Simulation summary

| crystal | symmetry | case | functional | remark | result | lab value |
|---|---|---|---|---|---|---|
| Si | Ia-3 | - | rSCAN | doubtful: it includes the strain energy of another functional's geometry | energy relative to the diamond cubic phase 186.2 meV atom⁻¹ | - |
| MgBe2N2 | P-3m1 | - | r2SCAN+D4 | without LO-TO splitting | maximum zone-center phonon frequency (no LO-TO splitting) 818 1/cm | - |
| CsKMnF6 | F-43m | - | r2SCAN | - | magnetic moment 0.3 μB/atom | - |
| ZnGeN2 | R3m | - | PBE | - | mean atomic volume 12 Å³/atom | ZnGeN2 (Pna21): volume 11.40 Å³/atom (diffraction) |
| rock-salt KCl | - | - | PBE | - | average electron effective mass 0.46 m_0 | electron mass 0.922 m_e (polaron mass, cyclotron resonance) |
| NiAg | R-3m | - | PBE | - | DOS within ~0.2 eV of E_F 1.068 states/eV per atom; average v_F 3.112 10⁵ m/s; largest on-site spin moment 0.406 μ_B | - |
| K2ClBr | R-3m | +2.25% (0001) biaxial strain | LDA | without LO-TO splitting | maximum zone-center phonon frequency (no LO-TO splitting) 153 1/cm | - |
| Pb2HfZrO6 | P4/mmm | - | PBEsol | - | lowest zone-center optical phonon frequency (negative if imaginary) -123.5 1/cm | - |
| Ta2NbCN2 | Pm | - | PET-OMat-S (machine-learned potential) | - | mean atomic volume 12 Å³/atom | - |
| NaLi5Bi2 | P3m1 | - | LDA | - | hole eff. mass (directional harmonic avg.) 0.195 m_0; shear modulus (VRH average) 20.51 GPa; VRH-averaged elastic modulus E 48.71 GPa; second-order elastic constant C11 63.62 GPa; second-order elastic constant C12 13.36 GPa | - |
| InGa3P4 | P-4m2 | cell parameters taken from InGa3As4 | PBEsol | - | computed energy gap 0.5 eV | - |
| SiGe | P-3m1 | - | GFN1-xTB (tight binding) | - | mean atomic volume 23 Å³/atom | - |
| GaAl2P2As | Imm2 | - | PBE | - | transverse sound velocity v_t of the polycrystalline aggregate 3.701 km s⁻¹; elastic-constant Debye temperature T_D 438.2 K | - |
| TiZr2Al | R-3m | +1.6% uniaxial strain along [11-20] | EAM (force field) | - | mean atomic volume 21 Å³/atom | - |
| ScTaO4 | P-1 | +1% uniaxial deformation along [100] | SevenNet-l3i5 (machine-learned potential) | - | total energy per atom referenced to zero strain 0.746 meV atom⁻¹; tension-positive uniaxial stress 2.123 GPa | - |
| Ba2LaTi3O8 | P4/mmm | - | PW91 | - | DOS within ~0.4 eV of E_F 0.337 states/eV per atom | - |
| Ba3HfZr2O9 | P4/mmm | - | SevenNet-l3i5 (machine-learned potential) | - | heat of formation -3.3 eV atom⁻¹ | - |
| WCo2 | P-3m1 | - | PET-OMat-S (machine-learned potential) | - | lowest zone-center optical phonon frequency (negative if imaginary) 73.04 1/cm | - |
| In4PAs2Sb | R3m | - | PET-OMat-S (machine-learned potential) | - | second-order elastic constant C44 20.19 GPa; Hill-averaged Poisson ratio 0.288; Vickers hardness (empirical model) 3.376 GPa; isotropic aggregate V_P 3.806 km s⁻¹; transverse sound velocity v_t of the polycrystalline aggregate 2.076 km s⁻¹; elastic-constant Debye temperature T_D 220.7 K | - |
| FeMoPAs | P3m1 | - | r2SCAN | - | DOS at E_F 0.608 states/eV per atom; average v_F 2.964 10⁵ m/s | - |
| NiAl | Amm2 | input structure: Amm2 (No. 38) | revPBE | - | DOS within ~0.2 eV of E_F 0.508 states/eV per atom | - |
| Ir3Ni3Cd8 | C2/m | +2.4% (010) biaxial strain | SevenNet-0 (machine-learned potential) | - | mean atomic volume 18 Å³/atom | - |
| Zn2PBr | R3m | +2% (0001) biaxial strain | PBE+D3(BJ) | - | computed energy gap 0.0 eV | - |
| Pb2Hg3S4Se | Imm2 | - | PET-OMat-S (machine-learned potential) | - | heat of formation -0.2 eV atom⁻¹ | - |
| Sc3AlN4 | R-3m | - | PBEsol | - | mean atomic volume 10 Å³/atom | - |
| Si8C5Ge3 | Pm | at 10 GPa | PBEsol | - | DOS within ~0.4 eV of E_F 0.183 states/eV per atom | - |
| rock-salt BaTe | - | -3% uniaxial deformation along [111] | PBEsol | without LO-TO splitting | maximum zone-center phonon frequency (no LO-TO splitting) 99 1/cm | - |
| InBAsP | Pmn21 | - | GLLB-SC | - | computed energy gap 0.6 eV | - |
| hexagonal MoP | - | -3% uniaxial deformation along [11-20] | PBE | - | mean atomic volume 14 Å³/atom | unstrained MoP (P-6m2): volume 14.35 Å³/atom (diffraction) |
| Na2AgSn | P63/mmc | on the lattice of Na2MgSn | PBE | without LO-TO splitting | maximum zone-center phonon frequency (no LO-TO splitting) 161 1/cm | - |
| InAl2P2N | P3m1 | - | PBE | doubtful: the cell is unstable against strain in DFT | second-order elastic constant C11 90.34 GPa; second-order elastic constant C12 96.75 GPa; second-order elastic constant C13 50.86 GPa; second-order elastic constant C33 195.0 GPa; second-order elastic constant C44 35.23 GPa | - |
| rhombohedral BiFeO3 | - | (0001) plane strained biaxially by +3.6%, remaining dimensions unchanged | mBJ | - | average electron effective mass 6.02 m_0 | - |